Simulation summary

Crystal	Space group	Theory	Remark	Calculated bandgap [eV]	observed
Ti3SnO8	Cmmm	r²SCAN	-	2.18	-
MgB2O4	C2/c	r²SCAN	-	7.64	-
Sr4Mn3O10	Cmce	r2SCAN+U	-	2.57	-
Bi2O2(SO4)	C2/c	HSE	-	4.03	-
Ag2Ga2Te3S	C2	HSE	-	1.37	-
GdBiO3	Pnma	HSE	-	3.87	GdBiO3 (fluorite-type cubic, Fm-3m): band gap = 2.25 eV (powder, UV-Vis diffuse reflectance)
AgCuGa2Te2Se2	C2	r2SCAN+rVV10	-	0.60	-
Tl2GeS3	P-1	HSE	-	2.19	band gap = 2.3 eV
Pr2SnSi2Se8	Cc	HSE	4f levels left out	2.31	-
ZnAlON	Pmc2_1	DD-r2SCANH with spin-orbit coupling	-	4.40	-
TeSe5	C2	HSE	-	1.37	-
Y2Se3	Fddd	r²SCAN	-	1.74	-
Sr2MnZrO6	Fm-3m	r2SCANh	-	3.28	-
NaPr2RuO6	P2_1/c	HSE	4f levels left out	2.75	-
tausonite (SrTiO3)	-	HSE	-	3.34	band gap = 3.2 eV (298 K)
RbSn3As3	Pnma	DD-r2SCANH with spin-orbit coupling	-	1.09	-
CuV2O6	P-1	r2SCAN+U	-	1.45	-
Hg2VO4	P2_1/c	r2SCAN+U	-	1.75	-
Ag3SbO4	P4122	r2SCAN+rVV10	-	0.20	-
AgCd2InSe4	I-42m	HSE	-	1.19	-
Au2Bi	Fd-3m	r²SCAN	-	0.00	band gap = 0 eV (a metal, no gap)
orthorhombic SrZrO3	Pnma	G0W0 with spin-orbit coupling	-	5.89	-
hexagonal GdInO3	-	HSE	-	3.47	-
Cd3Ga2Te6	C2	HSE	-	1.50	-